DFT results

Compound & Symmetry & Case & Theory & Remark & Cell volume per atom [A^3/atom] & lab value \\
\hline
MoNi2P2 & P-3m1 & - & mBEEF & - & 12.8 & - \\
K₂SnNbO₆ & Fm3̄m & - & PET-OMAD-S (machine-learned potential) & - & 13.2 & - \\
PtRh₃ & P4/mmm & - & HISS & - & 13.8 & - \\
MgIrZn & Imma & - & optB86b-vdW & - & 15.8 & - \\
Ti₂MoGa₂ & C2/m & - & r2SCAN+SOC & - & 15.6 & - \\
IrCoAl₂ & Fm3̄m & - & HISS & - & 12.2 & - \\
Ag₃Al₂GaS₆ & P31m & - & PBEsol & - & 18.0 & - \\
WCo₃AlCu & I4/mmm & - & HSE12s & doubtful: the cell isn't fully relaxed & 13.3 & - \\
CdSnZn₂Te₄ & I4̄ & uniaxial strain ε = +1.5% along [001] & LDA & - & 31.8 & - \\
Rb₂LiTcO₄ & I4̄ & - & r2SCAN-L & - & 16.6 & - \\
Li3N & Pm-3m & -1% uniaxial strain along [001] & BEEF-vdW & - & 14.4 & unstrained Li3N (P6/mmm): volume 11.36 Å³/atom (diffraction) \\
Zn₂CdSe₃ & I2₁2₁2₁ & - & optPBE-vdW & - & 23.3 & - \\
Pd2AuIn & P4/mmm & - & rev-vdW-DF2 & - & 16.7 & - \\
L12 FePd₃ & Pm3̄m & - & EAM (force field) & - & 14.0 & - \\
K₂NaNbO₈ & I4̄2m & - & optB88-vdW+U & - & 14.0 & - \\
SrZnC2O6 & R-3 & - & r2SCAN+D3(BJ) & - & 11.4 & - \\